Simulation summary

[rev-vdW-DF2] Pb3ZnSn2Te6 [Amm2]: heat of formation = -0.31 eV/atom
[DFT (r2SCAN)] beta-tellurium trioxide, uniaxial [0001] strain of +3%: lattice constant a = 4.883 Å, c-axis lattice parameter = 13.47 Å, calculated density = 6.290 g cm⁻³, avg. NN distance r_NN = 1.924 Å, d_min(Te–first shell) = 1.924 Å, d_max from Te to its first coordination shell = 1.924 Å; vs expt.: unstrained TeO3 (R-3c): a = 4.901, c = 13.03 Å (powder X-ray diffraction), density 5.07 g/cm³